Task: estimate the r2SCAN+rVV10 result for NaCl-type lanthanum antimonide.
Answer: bulk elastic modulus 57 GPa
As measured, it has a bulk modulus of 71.5 GPa (powder, high-pressure X-ray diffraction).

Task: estimate the r²SCAN result for Y4AgIn3 [P4/mmm].
Answer: bulk elastic modulus 64 GPa

Task: estimate the r²SCAN result for HfZrMnSi2 [C2/m, no. 12].
Answer: bulk elastic modulus 137 GPa

Task: estimate the r2SCAN+U result for Fe2InSnO6 [P1, no. 1].
Answer: bulk elastic modulus 184 GPa